According to HSE06 hybrid DFT, PbBi2O6 (P-31m) has a calculated bandgap of 1.25 eV. When it is measured, the band gap is 1.92 eV (PbSb2O6 type). At the HSE06 hybrid DFT level, Li2CuBr2Cl (Cmc21) shows a calculated bandgap of 3.45 eV. At the r2SCAN meta-GGA level, TaWC2 (P63/mmc) shows a calculated bandgap of 0.00 eV. At the HSE06 hybrid DFT level, NaAlSe2 (Fdd2) shows a calculated bandgap of 3.63 eV. According to HSE06 hybrid DFT, InPS4 (I-4) has a calculated bandgap of 3.46 eV. Experimentally, InPS4 (I-4) has a band gap of 3.44 eV. According to HSE06 hybrid DFT, GeSi2O6 (C2) has a calculated bandgap of 6.59 eV. According to HSE06 hybrid DFT, K5CuAs2 (P63/mmc) has a calculated bandgap of 1.00 eV. According to r2SCAN+rVV10, KNa2VO4 (I-42m) (no spin) has a calculated bandgap of 4.30 eV. At the HSE06 hybrid DFT level, NaCdSb (Pnma) shows a calculated bandgap of 0.57 eV. According to r2SCAN meta-GGA, MoIrP (Pnma) has a calculated bandgap of 0.00 eV. At the HSE06 hybrid DFT level, Pb2LuSbO6 (P21/c) shows a calculated bandgap of 3.74 eV. At the HSE06 hybrid DFT level, CaSnO3 (R-3) shows a calculated bandgap of 4.79 eV. In the lab, it shows a band gap of 4.4 eV (powder, optical absorption). At the HSE06 hybrid DFT level, NaBiTi2O6 (P4mm) shows a calculated bandgap of 3.14 eV. Measurements on Bi0.5Na0.5TiO3 (rhombohedral perovskite, R3c) find a band gap of 3.3 eV. According to HSE06 hybrid DFT, half-Heusler TiNiSn (F-43m) has a calculated bandgap of 0.60 eV. According to HSE06 hybrid DFT, La3WO6(BO3) (P63) has a calculated bandgap of 4.86 eV. According to HSE06 hybrid DFT, KMgP (P4/nmm) has a calculated bandgap of 2.60 eV.